{"compound": "In3S2", "space_group": "R-3m, No. 166", "method": "r2SCAN+rVV10", "V/N [A^3/atom]": 24.3}
{"compound": "ordered AgIn0.5Ga0.5Te2", "space_group": "I-4, No. 82", "method": "DD-RSH-CAM with spin-orbit coupling", "computed band gap [eV]": 1.18, "experiment": "AgIn0.5Ga0.5Te2 (alloy, I-42d): band gap = 1.16 eV (film, 295 K, optical absorption edge)"}
{"compound": "Bi(N3)3", "space_group": "P-1, No. 2", "method": "r²SCAN", "ΔE_f [eV per atom]": 0.59}
{"compound": "Sr2La2MgZr3O12", "space_group": "P1, No. 1", "method": "r²SCAN", "ΔE_f [eV per atom]": -3.59}